Calculations on fcc Ni ((111)-plane biaxial strain: +0.8%) with CHGNet 0.3.0 (machine-learned potential) yield an energy relative to the unstrained cell of 1.584 meV/atom and a mean in-plane stress, positive in tension of 2.763 GPa. With TPSS, we obtain for ZnSO4 [I-4, tetragonal] (remark: doubtful) a hole mass (harmonic mean over directions) of 4.143 m_e. Calculations on Ge2N2O [Cmc21, orthorhombic] ((001)-plane biaxial strain: +3%) with PBE yield a longest distance from Ge to its first shell of neighbours of 1.879 Å and a strain normal to the (001) plane of -0.768 %. Calculations on LuNbSe6 [Pm, monoclinic] (under 3 GPa) with PBE+D3(BJ) yield a lattice constant a of 5.221 Å, a lattice constant b of 3.510 Å, a lattice constant c of 9.215 Å, a density of 7.335 g/cm³, a mean distance to the nearest neighbour of 2.595 Å and a shortest distance from Se to its first shell of neighbours of 2.452 Å. Calculations on InAl2P3 [P3m1, trigonal] with GFN1-xTB (tight binding) yield a bulk modulus of 69 GPa. With HSEsol, we obtain for YGa2N3 [C2/c, monoclinic] a calculated band gap of 2.73 eV. With PBEsol, we obtain for ZrCrN2 [P4/mmm] an elastic constant C12 of 168.5 GPa, an elastic constant C13 of 93.48 GPa, an elastic constant C33 of 557.2 GPa, an elastic constant C44 of 115.6 GPa, a largest spin moment on one atom of 2.396 μB and a Poisson's ratio (Hill average) of 0.239. Calculations on Ta7Cr3B8 [P6/mmm] with PBE yield a formation energy of -0.72 eV per atom. With PBEsol, we obtain for CuGaW2O8 [P2] a volume of 10.7 Å³ per atom. With SevenNet-0 (machine-learned potential), we obtain for CdMg3O4 [Cm] a bulk modulus of 106 GPa. With PBEsol, we obtain for Fe [Fm-3m, cubic] (remark: doubtful) a bulk modulus of 321 GPa. Experiment gives Fe (alpha (bcc), Im-3m) a bulk modulus of 164 GPa (powder, 298 K, X-ray diffraction in diamond anvil cell). Calculations on LaYO3 [P3m1] (+4.5% biaxial strain in the (10-10) plane) with PBE yield a calculated band gap of 3.99 eV.